r²SCAN predicts that LaLuAl2O6 [R32] (under biaxial strain of -2.4% in the (0001) plane) (remark: doubtful) has a hole effective mass (harmonic mean over directions) of 1.473 m0 and a strain energy Es of 20.36 meV per atom. PET-OMat-S (machine-learned potential) predicts that YP (yttrium(III) phosphide) [Fm-3m] has a bulk modulus B of 82 GPa. HSE06@PBE predicts that hexagonal lithium iodide (under biaxial strain of -1.2% in the (0001) plane) has a theoretical band gap Eg of 5.27 eV. In experiments on LiI (P63mc), the optical gap is 6.12 eV (film, exciton spectrum). GW (G0W0 from PBE) gives ZrPtGe [F-43m] a theoretical band gap Eg of 1.66 eV. PET-OMat-S (machine-learned potential) predicts that FePd3Co3Al [P-4m2] has a GH of 48.37 GPa, an E_VRH of 130.4 GPa, an elastic stiffness coefficient c11 of 160.0 GPa, an elastic stiffness coefficient c12 of 132.0 GPa, an elastic stiffness coefficient c13 of 128.5 GPa and an elastic stiffness coefficient c33 of 199.9 GPa. HSE06@PBE gives defect chalcopyrite zinc indium telluride (under biaxial strain of -1% in the (001) plane) a theoretical direct band gap of 1.636 eV. Experimentally, unstrained ZnIn2Te4 (I-4) has a smallest direct gap of 1.87 eV (reflectivity). MS2 predicts that a 2D sheet of MoSSe has a theoretical band gap Eg of 1.62 eV. HSE06 predicts that Cs3CuO [P63/mmc] (+1% uniaxial strain along [1-100]) has a theoretical band gap Eg of 2.41 eV. r²SCAN gives TiWN2 [R-3m] (under 6 GPa) a theoretical band gap Eg of 0.00 eV. r²SCAN gives LiV2O4 [P21/m] a net spin moment of 0.43 μ_B/atom. PET-MAD-S 1.6 (machine-learned potential) gives antiperovskite La3AlC a volume of 27.7 Å³/atom. GFN1-xTB (tight binding) gives Ti4WC5 [R-3m] (+0.8% biaxial strain in the (0001) plane) a strain energy Es of 1.831 meV per atom and a mean biaxial stress (tension positive) of 3.813 GPa. PBEsol predicts that ordered Ga0.5Al0.5P0.75Sb0.25 [Pm] has a hole effective mass (harmonic mean over directions) of 0.307 m0. LDA gives HFeO2 [Pmn21] (+4.5% shear strain between [100] and [001]) a net spin moment of 0.25 μ_B/atom. PBEsol+U gives Pb2SnTiO6 [Imm2] a theoretical band gap Eg of 2.46 eV. r²SCAN+D3(BJ) predicts that Li4CaCdSn2 [R-3m] has a volume of 19.4 Å³/atom. PBE gives NiPd2In [F-43m] (under 6 GPa) a DOS near EF (about ±0.2 eV) of 0.545 states/eV per atom and a mean Fermi speed of 4.958 10⁵ m/s. LDA predicts that fcc elemental thallium (under +4.5% shear between [001] and [110]) has a DOS near EF (about ±0.2 eV) of 0.515 states/eV per atom, a mean Fermi speed of 11.88 10⁵ m/s, a strain energy Es of 1.255 meV per atom and a τ of 0.300 GPa. GFN1-xTB (tight binding) predicts that B2 nickel monosilicide has a volume of 13.0 Å³/atom. Experiment gives NiSi (Pnma) a volume of 12.15 Å³/atom (diffraction). GLLB-SC predicts that a 2D sheet of MgSnS2 (+4% uniaxial strain along the shortest lattice vector, other dimensions fixed) has a hole effective mass (harmonic mean over directions) of 1.423 m0. PBE gives ordered TiSi0.75Ge0.25 [P2/m] a DOS near EF (about ±0.2 eV) of 0.533 states/eV per atom. PET-OMAD-S (machine-learned potential) predicts that NaCl (common salt) (cell parameters taken from AgCl) (remark: without LO-TO splitting) has a highest phonon wavenumber at q = 0 (without LO–TO splitting) of 204 1/cm. In experiments on NaCl (Fm-3m), the highest zone-centre phonon is 164 cm⁻¹ (film, far-infrared transmission). LDA predicts that In2AlN3 [Immm] (remark: doubtful) has a conduction-band effective mass of 0.25 m0. LDA predicts that ordered Zr0.5Ti0.5Cl4 [P2] (under biaxial strain of +1.5% in the (001) plane) (remark: doubtful) has a hole effective mass (harmonic mean over directions) of 1.339 m0. SevenNet-l3i5 (machine-learned potential) gives NbMo [Pm-3m] (remark: without LO-TO splitting) a highest phonon wavenumber at q = 0 (without LO–TO splitting) of 170 1/cm. PBEsol gives Co4InBi [P-6m2] a length of lattice vector a of 4.316 Å, a c-axis lattice parameter of 5.199 Å, a volumetric mass density of 11.07 g cm⁻³ and an average nearest-neighbour interatomic distance of 2.469 Å. PBE predicts that ordered Ba0.5Sr0.5FCl [Imma] (uniaxially strained by +1% along [010]) has a volume of 22.4 Å³/atom. revPBE gives WNbIrPt [Pmm2] a DOS near EF (about ±0.2 eV) of 0.694 states/eV per atom and a mean Fermi speed of 4.403 10⁵ m/s. MACE-MPA-0 (machine-learned potential) predicts that K3RbSeTe4 [Ima2] has a ΔEf of -0.58 eV atom⁻¹. CHGNet 0.3.0 (machine-learned potential) gives InNbO4 (indium orthoniobate) [Cmmm] (under biaxial strain of +2% in the (001) plane) a volume of 13.2 Å³/atom. Experimentally, unstrained InNbO4 (P2/c) has a volume of 11.96 Å³/atom (diffraction). PBEsol gives MoFe2B4 [Immm] a net spin moment of 0.20 μ_B/atom. vdW-DF-C09 predicts that CdCu2 [I4/mmm] has a DOS near EF (about ±0.2 eV) of 0.278 states/eV per atom.